Computed values

Calculations on ScIrCoGa (F-43m) with MACE-MPA-0 (machine-learned potential) (remark: without LO-TO splitting) yield a highest zone-center phonon frequency of 254 cm⁻¹.
Calculations on In5Sb3As2 (C2) with HISS yield a calculated smallest direct gap of 0.662 eV and a hole mass (harmonic mean over directions) of 0.095 m_e. As measured, InAs0.4Sb0.6 (alloy, F-43m) has an optical gap of 0.1 eV (298 K, approximate composition of gap minimum; may be raised by Moss-Burstein shift, optical absorption).
With PBEsol, we obtain for the rubidium sodium lithium sulfide RbNaLi2S2 (P4mm) a bulk modulus of 25 GPa.
Calculations on Si2SeO3 (C2) with PET-MAD-S 1.6 (machine-learned potential) yield a volume of 18 Å³ per atom.
With rVV10, we obtain for Li2CS3 (P21/m) a transverse speed of sound in a polycrystal of 2.608 km/s and an elastic Debye temperature of 321.6 K.
With PBEsol, we obtain for Ba2SrCa intermetallic (Imm2) a volume of 51 Å³ per atom.
With HSE06, we obtain for Cu4Hg2SiGeS8 (Pm) (uniaxial strain ∥ [100]: +1%) a calculated smallest direct gap of 1.454 eV, an energy relative to the unstrained cell of 0.723 meV/atom and a uniaxial stress, positive in tension of 1.165 GPa.
Calculations on AlB2 (P6/mmm) with rVV10 (remark: without LO-TO splitting) yield a highest zone-center phonon frequency of 972 cm⁻¹. Experimentally, AlB2 (P6/mmm) has a highest zone-centre phonon of 980 cm⁻¹ (hexagonal AlB2-type, Raman scattering).